Crystal & Symmetry & Case & Theory & Result & experiment \\
\hline
Fr₃HF₂ & P-3m1 & - & r2SCAN & lattice constant a 4.419 Å; lattice constant c 10.90 Å; density 6.381 g/cm³; mean distance to the nearest neighbour 3.113 Å; mean distance from Fr to its 6 nearest neighbours 3.132 Å & - \\
Ga₂AlBSb₄ & P3m1 & ε_biax = -1% in the (0001) plane & r2SCAN & lattice constant a 4.132 Å; lattice constant c 13.98 Å; density 5.336 g/cm³; mean distance to the nearest neighbour 2.506 Å; shortest distance from Ga to its first shell of neighbours 2.583 Å; longest distance from Ga to its first shell of neighbours 2.652 Å & - \\
tantalum pentoxide & Pmmn & - & r2SCAN & lattice constant a 3.836 Å; lattice constant b 13.01 Å; lattice constant c 3.875 Å; density 7.590 g/cm³; longest distance from O to its first shell of neighbours 2.201 Å & Ta2O5 (rhombic): density 8.2 g/cm³ \\
Pb₂Sn₂S₃Se & R-3m & - & r2SCAN & lattice constant a 4.204 Å; lattice constant c 41.20 Å; density 6.532 g/cm³; mean distance to the nearest neighbour 2.954 Å & - \\
SrPbZn₂O₂S₂ & P3m1 & - & r2SCAN+rVV10 & lattice constant a 3.853 Å; lattice constant c 11.82 Å; density 5.700 g/cm³; mean distance to the nearest neighbour 2.143 Å & - \\
ordered Mg₀.₅Zn₀.₅Se & P-4m2 & at p = 3 GPa & r2SCAN & lattice constant a 4.030 Å; lattice constant c 5.743 Å; density 4.409 g/cm³; mean distance to the nearest neighbour 2.455 Å; shortest distance from Zn to its first shell of neighbours 2.435 Å; longest distance from Zn to its first shell of neighbours 2.435 Å & - \\
Be₄Si₃CN₈ & C2 & [001] axis strained uniaxially by -1.2% & r2SCAN & lattice constant a 8.713 Å; lattice constant b 6.750 Å; lattice constant c 5.535 Å; density 3.166 g/cm³; mean distance to the nearest neighbour 1.629 Å; shortest distance from Be to its first shell of neighbours 1.624 Å & - \\
Ga2S3 & Cm & - & HSE06 & lattice constant a 16.27 Å; lattice constant b 3.687 Å; lattice constant c 9.041 Å; density 3.176 g/cm³; mean distance to the nearest neighbour 2.241 Å; β of the conventional cell 114.7 ° & Ga2S3 (α, monoclinic, Cc): density 3.74 g/cm³ \\
B₂NP & I-42d & at p = 1.5 GPa & r2SCAN & lattice constant a 4.107 Å; lattice constant c 8.106 Å; density 3.236 g/cm³; mean distance to the nearest neighbour 1.711 Å; shortest distance from B to its first shell of neighbours 1.640 Å; longest distance from B to its first shell of neighbours 1.640 Å & - \\
Rb₂Li₂ThO₄ & C2/m & - & HSE06 & lattice constant a 12.78 Å; lattice constant b 3.620 Å; lattice constant c 6.827 Å; density 5.462 g/cm³; mean distance to the nearest neighbour 2.206 Å; β of the conventional cell 112.3 ° & - \\
NiCu₄ & I4/m & - & r2SCAN & lattice constant a 5.603 Å; lattice constant c 3.563 Å; density 9.289 g/cm³; mean distance to the nearest neighbour 2.499 Å; mean distance from Ni to its 12 nearest neighbours 2.507 Å & - \\
CoAuIn₃ & P3m1 & - & r2SCAN & lattice constant a 4.515 Å; lattice constant c 5.534 Å; density 10.21 g/cm³; mean distance to the nearest neighbour 2.701 Å; shortest distance from In to its first shell of neighbours 2.648 Å; longest distance from In to its first shell of neighbours 3.060 Å & - \\
InAlBP3 & Cm & -1.2% uniaxial strain along [010] & PBEsol & lattice constant a 12.41 Å; lattice constant b 3.612 Å; lattice constant c 5.430 Å; density 3.721 g/cm³; mean distance to the nearest neighbour 2.139 Å; shortest distance from Al to its first shell of neighbours 2.332 Å & - \\
LaCoSi3 & I4mm & - & r2SCAN & lattice constant a 4.168 Å; lattice constant c 9.642 Å; density 5.594 g/cm³; mean distance to the nearest neighbour 2.439 Å & - \\
ordered In₀.₅Al₀.₅O & P6₃/mmc & - & r2SCAN & lattice constant a 2.897 Å; lattice constant c 12.90 Å; density 6.157 g/cm³; mean distance to the nearest neighbour 2.012 Å & - \\
Cd3PBrI2 & Pm & -0.75% uniaxial strain along [010] & r2SCAN & lattice constant a 7.235 Å; lattice constant b 4.403 Å; lattice constant c 7.790 Å; density 4.699 g/cm³; mean distance to the nearest neighbour 2.636 Å; shortest distance from Br to its first shell of neighbours 2.796 Å & - \\
CuAl2-type Ta₂Ni & - & - & r2SCAN & lattice constant a 6.189 Å; lattice constant c 4.842 Å; density 15.06 g/cm³; mean distance to the nearest neighbour 2.556 Å & a = 6.216, c = 4.872 Å (diffraction) \\
ferroelectric sodium nitrite & - & at p = 2.5 GPa & PBEsol & lattice constant a 3.373 Å; lattice constant b 5.369 Å; lattice constant c 5.404 Å; density 2.342 g/cm³; mean distance to the nearest neighbour 1.546 Å; shortest distance from O to its first shell of neighbours 1.265 Å & NaNO2 (Imm2): a = 3.642, b = 5.375, c = 5.653 Å (diffraction, on the paper's own axes); NaNO2 (Imm2) at ambient pressure: density 2.157 g/cm³ (given as specific gravity) \\
InMoO₄F & C2/m & at p = 6 GPa & r2SCAN & lattice constant a 8.520 Å; lattice constant b 6.997 Å; lattice constant c 6.965 Å; density 4.957 g/cm³; mean distance to the nearest neighbour 1.850 Å; shortest distance from Mo to its first shell of neighbours 1.752 Å & - \\
ordered Sn₀.₅Ge₀.₁Si₀.₄ & Imm2 & - & r2SCAN & lattice constant a 4.270 Å; lattice constant b 21.25 Å; lattice constant c 6.043 Å; density 4.716 g/cm³; mean distance to the nearest neighbour 2.548 Å; mean distance from Si to its 4 nearest neighbours 2.586 Å & - \\
InAlWO₆ & P-31c & ε_biax = +2% in the (0001) plane & r2SCAN & lattice constant a 5.082 Å; lattice constant c 9.011 Å; density 6.948 g/cm³; mean distance to the nearest neighbour 1.951 Å; shortest distance from Al to its first shell of neighbours 1.918 Å; longest distance from Al to its first shell of neighbours 1.918 Å & - \\
In2AlGaB2N6 & P1 & - & r2SCAN & lattice constant a 5.238 Å; lattice constant b 5.302 Å; lattice constant c 5.564 Å; density 5.360 g/cm³; mean distance to the nearest neighbour 1.633 Å; shortest distance from Al to its first shell of neighbours 1.829 Å & - \\
CaScCu₂Pb₂ & P-3m1 & - & r2SCAN & lattice constant a 4.512 Å; lattice constant c 7.549 Å; density 7.817 g/cm³; mean distance to the nearest neighbour 2.808 Å & - \\
MgCdSeTe & R3m & at p = 3 GPa & r2SCAN & lattice constant a 4.340 Å; lattice constant c 21.29 Å; density 4.925 g/cm³; mean distance to the nearest neighbour 2.631 Å; shortest distance from Mg to its first shell of neighbours 2.581 Å; longest distance from Mg to its first shell of neighbours 2.743 Å & - \\
MnP-type tungsten phosphide & - & ε_biax = +1% in the (010) plane & r2SCAN & lattice constant a 5.795 Å; lattice constant b 3.241 Å; lattice constant c 6.269 Å; density 12.12 g/cm³; mean distance to the nearest neighbour 2.473 Å; shortest distance from P to its first shell of neighbours 2.473 Å & WP (Pnma): a = 5.732, b = 3.249, c = 6.225 Å (single crystal, 120 K, single-crystal XRD, on the paper's own axes); unstrained WP (MnP type, Pnma): density 12.06 g/cm³ (direct density measurement) \\
iridium diboride & Pmmn & - & r2SCAN & lattice constant a 3.154 Å; lattice constant b 4.531 Å; lattice constant c 4.022 Å; density 12.35 g/cm³; mean distance to the nearest neighbour 1.925 Å & - \\
InAlS₃ & R3m & ε_biax = +0.75% in the (0001) plane & r2SCAN+D3(BJ) & lattice constant a 3.771 Å; lattice constant c 26.73 Å; density 3.601 g/cm³; mean distance to the nearest neighbour 2.352 Å; shortest distance from In to its first shell of neighbours 2.524 Å; longest distance from In to its first shell of neighbours 2.711 Å & - \\
Sc₂AgGa₃ & Pmm2 & at p = 8 GPa & r2SCAN & lattice constant a 3.105 Å; lattice constant b 4.326 Å; lattice constant c 7.450 Å; density 6.753 g/cm³; mean distance to the nearest neighbour 2.608 Å; change in volume -7.304 % & - \\
YInO3 & Pnma & - & r2SCAN & lattice constant a 5.808 Å; lattice constant b 8.119 Å; lattice constant c 5.484 Å; density 6.466 g/cm³; mean distance to the nearest neighbour 2.166 Å; shortest distance from In to its first shell of neighbours 2.131 Å & - \\
TiO2-II & Pbcn & +2.4% uniaxial strain along [010] & r2SCAN & lattice constant a 4.504 Å; lattice constant b 5.646 Å; lattice constant c 4.871 Å; density 4.283 g/cm³; mean distance to the nearest neighbour 1.867 Å; shortest distance from Ti to its first shell of neighbours 1.867 Å & TiO2 (Pbcn): a = 4.531, b = 5.501, c = 4.906 Å (powder, on the paper's own axes); unstrained TiO2 (srilankite, Pbcn): density 4.37 g/cm³ \\
Cs₂KCuF₆ double perovskite & - & - & HSE06 & lattice constant a 9.026 Å; density 4.357 g/cm³; mean distance to the nearest neighbour 2.234 Å; shortest distance from Cs to its first shell of neighbours 3.211 Å; longest distance from Cs to its first shell of neighbours 3.211 Å & a = 8.894 Å (diffraction) \\
SrCuO₆I & P312 & [1-100] axis strained uniaxially by +0.75% & HSE06 & lattice constant a 5.129 Å; lattice constant c 5.399 Å; density 5.076 g/cm³; mean distance to the nearest neighbour 1.957 Å; shortest distance from Sr to its first shell of neighbours 2.530 Å; longest distance from Sr to its first shell of neighbours 2.532 Å & - \\